We ran DFT-r2SCAN on Sn2PbCd2S5 in C2/m and found that its mass density is 5.876 g/cm3, its mean NN distance is 2.718 Å, its a-axis length is 12.56 Å, its lattice parameter b is 5.784 Å, its unit cell dimension c is 8.985 Å and its conventional unit cell angle β is 134.1 degrees.

When a neutral copper vacancy (site 1 of 4) in Cu$_7$Pt$_3$ in P$\bar{1}$ (30-atom host supercell, Pt-rich regime) is calculated with DFT-PBEsol, the E$_{form}$ is 1.33 eV.

We ran r2SCAN+SOC on a substitutional selenium impurity at the tellurium site (site 3 of 3) in 1T'-TaTe$_2$ in C2/m (on 1 of 18 sublattice sites) (remark: doubtful: it includes the strain energy of another functional's geometry) and found that its substitution energy is -0.78 eV.

When AgC4NH3I in P-1 is calculated with r2SCAN+D3(BJ), the a-axis length is 4.600 Å, the lattice parameter b is 7.644 Å and the unit cell dimension c is 9.219 Å. As measured, it has a = 4.592, b = 7.819, c = 9.325 Å (single crystal, 110 K, single-crystal X-ray diffraction, on the paper's own axes).